Simulation summary

EuIrGe₃ [I4mm] by r2SCAN → largest atomic moment 6.75 μB, magnetisation 0.00 T, size of the spin polarisation at Fermi level 0.0 %, lead of parallel spins over the best other order -8 meV per magnetic atom; vs expt.: saturation moment per atom 1.4 μB (single crystal, in a saturating field, high-field magnetization)
SnTa3S6 [P63/mcm] by r2SCAN → energy of formation -1.14 eV/atom
TlFeTe2 [C2/m] by r2SCAN+rVV10 → energy of formation -0.19 eV/atom
HoAuSn [F-43m] by r2SCAN → energy of formation -0.97 eV/atom
Pu₂Mo₃Si₄ [P2₁/c] by r2SCAN → largest atomic moment 4.62 μB, magnetisation 0.73 T, size of the spin polarisation at Fermi level 47 %, lead of parallel spins over the best other order 22 meV per magnetic atom
AuBrF [C2/m] by rev-vdW-DF2 → net moment 0.00 μB/atom
BaCd₂As₂ [I4/mmm], spin-restricted by r2SCAN+rVV10 → theoretical band gap 0.23 eV; vs expt.: BaCd2As2 (P-3m1): band gap 0.73 eV (powder, photoluminescence)
Rb₂OSeCl₄ [Cmcm] by r2SCAN+rVV10 → volume 27.9 Å³/atom
Li₂AgF₄ [Aea2] by r2SCAN → theoretical least direct gap 0.71 eV
CoWN₂ [P6₃/mmc] by PBE → density 11.59 g/cm³, energy above competing phases 151 meV/atom, cohesive energy 6.12 eV/atom, states at Fermi level 0.08 per eV per atom
BaSc₂S₄ [Cmcm] by r2SCAN+rVV10 (remark: the crystal is unstable) → energy to give off solid S 2.31 eV per S atom
La₃AlO₆ [Cmc2₁] by r2SCANh → energy of formation -3.66 eV/atom
BiOBr [Pnma] by r2SCAN+rVV10 → net moment 0.00 μB/atom
GeI [P-3m1] by HSE06 → theoretical band gap 0.00 eV
SrMnHf₂O₆ [Pmc2₁], double counting: following, kelvin: 600 by PBEsol+DMFT at 600 K → magnetic ions' share of the states at the poorer edge of the gap by DMFT, taken as 0 if there is no gap or a wide band sets it 6 %, mean lasting moment of the Mn atoms by DMFT 4.8 μB
K3Mo4O12 [P4/mmm] by r2SCAN → volume 12.4 Å³/atom
CsRb₂Tl₂Br₅ [Immm] by r2SCAN+rVV10 → net moment 0.00 μB/atom
AgBS3 [Cc] by r2SCANh → theoretical least direct gap 2.55 eV, density 3.55 g/cm³, energy above competing phases 30 meV/atom
BaAu₂SnSe₄ [I222] by DD-r2SCANH with spin-orbit coupling → excess of the least direct gap over the band gap by DD-r2SCANH 0.00 eV
BaDy₂NiO₅ [Pnma] by r2SCAN+U → volume 13.6 Å³/atom; vs expt.: BaDy2NiO5 (Immm): volume 13.75 Å³/atom (diffraction)
BaGa₂SnSe₆ [P1] by r2SCAN+rVV10 → net moment 0.00 μB/atom
CsBaFe4P4 [P4/mmm] by r2SCAN → energy of formation -0.64 eV/atom
LuGaI [P3̄m1] by r2SCAN+rVV10 → net moment 0.00 μB/atom
CdI2-type MnI₂ by r2SCAN → energy of formation -0.83 eV/atom; vs expt.: formation enthalpy -243 kJ/mol (298 K)